Calculated properties

Within r²SCAN, W in Pm-3n is found to have a largest phonon frequency in the Brillouin zone of 248 cm⁻¹, a ⟨ω_ph⟩ of 156 cm⁻¹, a Debye temperature from the mean lattice vibrational frequency of 299 K, a width of the widest forbidden frequency range between phonon bands of 0 cm⁻¹, a zero-point energy of 29.0 meV per atom and a constant-volume specific heat capacity at 298 K of 0.129 J g⁻¹ K⁻¹. As measured, W (Im-3m) has a Debye temperature of 383 K (calorimetric, limit T to 0 K).

La5Y3O12 in I212121, No. 24 was studied in r²SCAN, where its largest phonon frequency in the Brillouin zone equals 568 cm⁻¹, its highest longitudinal-optic mode frequency at the Brillouin zone centre equals 568 cm⁻¹, its ⟨ω_ph⟩ equals 276 cm⁻¹, its Debye temperature from the mean lattice vibrational frequency equals 529 K, its width of the widest forbidden frequency range between phonon bands equals 54 cm⁻¹ and its zero-point energy equals 51.3 meV per atom.

S4I2O15 in P1 was studied in r2SCAN+rVV10, where its largest phonon frequency in the Brillouin zone equals 1448 cm⁻¹, its highest longitudinal-optic mode frequency at the Brillouin zone centre equals 1448 cm⁻¹, its ⟨ω_ph⟩ equals 492 cm⁻¹, its Debye temperature from the mean lattice vibrational frequency equals 944 K, its width of the widest forbidden frequency range between phonon bands equals 131 cm⁻¹ and its zero-point energy equals 91.5 meV per atom.

SrCu2Ga in R-3m, No. 166 was studied in r²SCAN, where its largest phonon frequency in the Brillouin zone equals 250 cm⁻¹, its ⟨ω_ph⟩ equals 132 cm⁻¹, its Debye temperature from the mean lattice vibrational frequency equals 254 K, its width of the widest forbidden frequency range between phonon bands equals 7 cm⁻¹, its zero-point energy equals 24.6 meV per atom and its constant-volume specific heat capacity at 298 K equals 0.337 J g⁻¹ K⁻¹.

LaMgSn2 in I-42m was studied in r²SCAN (remark: may be too low, without LO-TO splitting), where its largest phonon frequency in the Brillouin zone equals 215 cm⁻¹.

Within r2SCAN+rVV10, C12H36Cl2MoP4 in I-42m, No. 121 is found to have a largest phonon frequency in the Brillouin zone of 3153 cm⁻¹.

MgHfN2 in Pnma, No. 62 was studied in r²SCAN, where its largest phonon frequency in the Brillouin zone equals 774 cm⁻¹, its highest longitudinal-optic mode frequency at the Brillouin zone centre equals 774 cm⁻¹, its ⟨ω_ph⟩ equals 383 cm⁻¹, its Debye temperature from the mean lattice vibrational frequency equals 735 K, its width of the widest forbidden frequency range between phonon bands equals 23 cm⁻¹ and its zero-point energy equals 71.2 meV per atom.

Within r²SCAN, La2MoO6 in P21/c, No. 14 is found to have a largest phonon frequency in the Brillouin zone of 759 cm⁻¹, a ⟨ω_ph⟩ of 321 cm⁻¹, a Debye temperature from the mean lattice vibrational frequency of 616 K, a width of the widest forbidden frequency range between phonon bands of 49 cm⁻¹, a zero-point energy of 59.7 meV per atom and a constant-volume specific heat capacity at 298 K of 0.380 J g⁻¹ K⁻¹.

Within r²SCAN, Ag6ZrF12 in R-3, No. 148 (remark: may be too low, without LO-TO splitting) is found to have a largest phonon frequency in the Brillouin zone of 579 cm⁻¹.

Within r2SCAN+rVV10, SrCa4Te5 in I4/mmm, No. 139 is found to have a largest phonon frequency in the Brillouin zone of 222 cm⁻¹, a highest longitudinal-optic mode frequency at the Brillouin zone centre of 222 cm⁻¹, a ⟨ω_ph⟩ of 119 cm⁻¹, a Debye temperature from the mean lattice vibrational frequency of 229 K, a width of the widest forbidden frequency range between phonon bands of 0 cm⁻¹ and a zero-point energy of 22.2 meV per atom.

TiCl3 in C2/c, No. 15 was studied in r2SCAN+U+rVV10, where its largest phonon frequency in the Brillouin zone equals 408 cm⁻¹, its ⟨ω_ph⟩ equals 198 cm⁻¹, its Debye temperature from the mean lattice vibrational frequency equals 379 K, its width of the widest forbidden frequency range between phonon bands equals 18 cm⁻¹, its zero-point energy equals 36.8 meV per atom and its constant-volume specific heat capacity at 298 K equals 0.591 J g⁻¹ K⁻¹.

Sr2Zn(OH)6 in P21/c was studied in r²SCAN, where its largest phonon frequency in the Brillouin zone equals 3685 cm⁻¹, its highest longitudinal-optic mode frequency at the Brillouin zone centre equals 3685 cm⁻¹, its ⟨ω_ph⟩ equals 835 cm⁻¹, its Debye temperature from the mean lattice vibrational frequency equals 1602 K, its width of the widest forbidden frequency range between phonon bands equals 2565 cm⁻¹ and its zero-point energy equals 155.3 meV per atom.

Cs3Sn2Br9 in P-3m1, No. 164 was studied in r2SCAN+rVV10 (remark: may be too low, without LO-TO splitting), where its largest phonon frequency in the Brillouin zone equals 208 cm⁻¹.

Sb8Se9S3 in P-1 was studied in r2SCAN+rVV10, where its largest phonon frequency in the Brillouin zone equals 320 cm⁻¹, its highest longitudinal-optic mode frequency at the Brillouin zone centre equals 320 cm⁻¹, its ⟨ω_ph⟩ equals 129 cm⁻¹, its Debye temperature from the mean lattice vibrational frequency equals 248 K, its width of the widest forbidden frequency range between phonon bands equals 28 cm⁻¹ and its zero-point energy equals 24.0 meV per atom.

Within r2SCAN+rVV10, InF in P4/nmm, No. 129 (remark: has imaginary modes; may be too low, without LO-TO splitting) is found to have a largest phonon frequency in the Brillouin zone of 289 cm⁻¹.

filled skutterudite LaRu4As12 in Im-3 was studied in r²SCAN, where its largest phonon frequency in the Brillouin zone equals 288 cm⁻¹, its ⟨ω_ph⟩ equals 185 cm⁻¹, its Debye temperature from the mean lattice vibrational frequency equals 354 K, its width of the widest forbidden frequency range between phonon bands equals 0 cm⁻¹, its zero-point energy equals 34.3 meV per atom and its constant-volume specific heat capacity at 298 K equals 0.274 J g⁻¹ K⁻¹. Experiment gives it a Debye temperature of 355 K (polycrystal, calorimetric, relaxation calorimetry).

Within r²SCAN, Zr8C4O in P-4m2, No. 115 is found to have a largest phonon frequency in the Brillouin zone of 578 cm⁻¹, a ⟨ω_ph⟩ of 297 cm⁻¹, a Debye temperature from the mean lattice vibrational frequency of 569 K, a width of the widest forbidden frequency range between phonon bands of 62 cm⁻¹, a zero-point energy of 55.1 meV per atom and a constant-volume specific heat capacity at 298 K of 0.336 J g⁻¹ K⁻¹.

PtIn6Si2O9 in Fm-3m, No. 225 was studied in r²SCAN, where its largest phonon frequency in the Brillouin zone equals 940 cm⁻¹, its highest longitudinal-optic mode frequency at the Brillouin zone centre equals 902 cm⁻¹, its ⟨ω_ph⟩ equals 338 cm⁻¹, its Debye temperature from the mean lattice vibrational frequency equals 649 K, its width of the widest forbidden frequency range between phonon bands equals 272 cm⁻¹ and its zero-point energy equals 62.9 meV per atom.

SrCa3Cu2O6 in Cm, No. 8 was studied in r²SCAN, where its largest phonon frequency in the Brillouin zone equals 664 cm⁻¹, its highest longitudinal-optic mode frequency at the Brillouin zone centre equals 664 cm⁻¹, its ⟨ω_ph⟩ equals 291 cm⁻¹, its Debye temperature from the mean lattice vibrational frequency equals 558 K, its width of the widest forbidden frequency range between phonon bands equals 0 cm⁻¹ and its zero-point energy equals 54.1 meV per atom.

CaLuO(BO3) in Pnma, No. 62 was studied in r²SCAN, where its largest phonon frequency in the Brillouin zone equals 1374 cm⁻¹, its highest longitudinal-optic mode frequency at the Brillouin zone centre equals 1374 cm⁻¹, its ⟨ω_ph⟩ equals 447 cm⁻¹, its Debye temperature from the mean lattice vibrational frequency equals 857 K, its width of the widest forbidden frequency range between phonon bands equals 257 cm⁻¹ and its zero-point energy equals 83.1 meV per atom.

AgZnFeF6 in P-31c, No. 163 was studied in r2SCAN+U, where its largest phonon frequency in the Brillouin zone equals 524 cm⁻¹, its highest longitudinal-optic mode frequency at the Brillouin zone centre equals 524 cm⁻¹, its ⟨ω_ph⟩ equals 248 cm⁻¹, its Debye temperature from the mean lattice vibrational frequency equals 476 K, its width of the widest forbidden frequency range between phonon bands equals 16 cm⁻¹ and its zero-point energy equals 46.1 meV per atom.

CaFe4Al8 in I4/mmm, No. 139 was studied in r²SCAN, where its largest phonon frequency in the Brillouin zone equals 393 cm⁻¹, its ⟨ω_ph⟩ equals 247 cm⁻¹, its Debye temperature from the mean lattice vibrational frequency equals 474 K, its width of the widest forbidden frequency range between phonon bands equals 0 cm⁻¹, its zero-point energy equals 46.0 meV per atom and its constant-volume specific heat capacity at 298 K equals 0.597 J g⁻¹ K⁻¹.

HgCdSe2 in Cm, No. 8 was studied in r2SCAN+rVV10 (remark: may be too low, without LO-TO splitting), where its largest phonon frequency in the Brillouin zone equals 194 cm⁻¹.

SrAgNiF6 in P21/c, No. 14 was studied in r2SCAN+U, where its largest phonon frequency in the Brillouin zone equals 504 cm⁻¹, its highest longitudinal-optic mode frequency at the Brillouin zone centre equals 504 cm⁻¹, its ⟨ω_ph⟩ equals 233 cm⁻¹, its Debye temperature from the mean lattice vibrational frequency equals 447 K, its width of the widest forbidden frequency range between phonon bands equals 0 cm⁻¹ and its zero-point energy equals 43.3 meV per atom.